Computed values

* As₂OS₂ (P1, #1): PBEsol+D3(BJ) (remark: doubtful: it relaxed to a cell whose proportions differ from the given one's by over 8%) volume per atom 17.2 A^3/atom
* YHf₂Rh₃ (P4/mmm, #123): PET-OMat-S (machine-learned potential) (remark: without LO-TO splitting) highest optical phonon frequency at Γ 171 cm^-1
* Ti₂Zr₂GeSi (P4mm, #99): r²SCAN direction-averaged Drude plasma frequency 3.579 eV, Drude ħω_p (ab-plane component) 3.789 eV, c-axis Drude plasma frequency 3.116 eV, ρ0λ averaged over transport directions 15.25 10⁻¹⁶ Ω m², ρλ figure of merit for basal-plane transport 13.89 10⁻¹⁶ Ω m², ρ0 × λ (∥ c) 18.99 10⁻¹⁶ Ω m²
* WZ InAs, [0001] axis strained uniaxially by +1.6%: PET-MAD-S 1.6+D3(BJ) (machine-learned potential) volume per atom 28.3 A^3/atom; vs expt.: unstrained InAs (F-43m): volume 27.79 Å³/atom (diffraction)